DFT results

When substitutional Tl on the Cs site in Cs2CoS2F (P-3m1, No. 164) (on 1 of 8 sublattice sites) is calculated with WC, the theoretical largest energy gap near the Fermi level is 0.755 eV and the theoretical HOMO-LUMO gap is 0.755 eV. When InAlP2 (Pmm2) is calculated with r²SCAN, the theoretical largest energy gap near the Fermi level is 1.796 eV and the theoretical HOMO-LUMO gap is 1.796 eV. When Al0.5In0.5P (alloy, F-43m) is measured, the smallest direct gap is 2.69 eV (film, 5 K). We ran DFT-LDA on Sb substituting for Se (6-fold site) in Cs2Se2O5 (P1) (1 in 6) and found that its theoretical largest energy gap near the Fermi level is 2.392 eV and its theoretical HOMO-LUMO gap is 0.441 eV. We ran HSE on substitutional Ti on the La site in LaAlB2O6 (R-3, No. 148) (on 1 of 4 sublattice sites) (remark: doubtful) and found that its theoretical largest energy gap near the Fermi level is 3.286 eV. When Hf substituting for Ti in TiS3 (P21/m) (1 in 8) is calculated with HSE06+D3(BJ), the theoretical largest energy gap near the Fermi level is 1.191 eV and the theoretical HOMO-LUMO gap is 1.191 eV. In experiments on undoped TiS3 (P21/m), the optical gap is 1.0 eV (rounded literature value). When Sc substituting for Mg in Mg2SiO4 (Fd-3m) (1 in 8) is calculated with HSE, the theoretical largest energy gap near the Fermi level is 4.807 eV, the theoretical HOMO-LUMO gap is 1.303 eV, the total spin magnetic moment of the cell is 1 Bohr magnetons and the maximum site-projected spin moment is 0.483 Bohr magnetons. Experiment gives undoped Mg2SiO4 (forsterite, Pnma) a band gap of 8.8 eV (298 K, approximate value). When a neutral Se-on-Te antisite (site 1 of 2) in In3GaTe2Se2 (R3m, No. 160) (simulation box of 32 atoms) is calculated with TPSSh, the theoretical largest energy gap near the Fermi level is 0.517 eV and the theoretical HOMO-LUMO gap is 0.517 eV. When a neutral Ba-on-Ca antisite in BaCaZnTe3 (Cmcm, No. 63) (simulation box of 36 atoms) is calculated with HSEsol, the theoretical largest energy gap near the Fermi level is 1.994 eV and the theoretical HOMO-LUMO gap is 1.994 eV.